Computed values

| Formula | Symmetry | Case | observed | Theory | Result |
|---|---|---|---|---|---|
| Fe5Al6 | I4/mmm, #139 | - | - | Meep, on r2SCAN+rVV10 | wire-grid polarizer extinction ratio at 365 nm 27.7 dB; wire-grid polarizer transmittance at 365 nm 65 % |
| KTbZnTe3 | Cmcm, #63 | (010) facet | - | r2SCAN+rVV10 | E_surf 0.3 J m-2 |
| BeZnSi2P4 | I-4, #82 | - | - | DFT (r2SCAN) | κ_L along the highest-κ direction at 300 K (r2SCAN, BTE) 40.56 W m-1 K-1 |
| Fe7Co | Im-3m, #229 | - | - | r2SCAN+rVV10 | mean atomic volume 11 A^3/atom |
| alpha-Ga2O3 | - | gap: G0W0, wavelength: 193, thickness: 500 | Ga2O3 (R-3c): refractive index = 2.01 (film, 269 nm, at 633 nm, spectroscopic ellipsometry) | an independent-particle absorption spectrum (r2SCAN, shifted to G0W0's gap) | computed absorption onset relative to the band gap 0.27 eV; refractive index n (λ = 193 nm) 2.20; optical birefringence at 193 nm 0.075 |
| ErGaO3 | P63cm | (21-30) surface | - | DFT (r2SCAN) | E_surf 1.1 J m-2 |
| HfNb2C3 | I4/mmm | spin-orbit: if heavy | - | the bands' velocities (r2SCAN, with PBEsol's spin-orbit correction) | plasma frequency (r2SCAN, with any SOC correction) 6.28 eV |
| stannite CuZn2GaSe4 | I-42m, #121 | - | - | hybrid DFT (HSE06) | computed energy band gap 1.9 eV |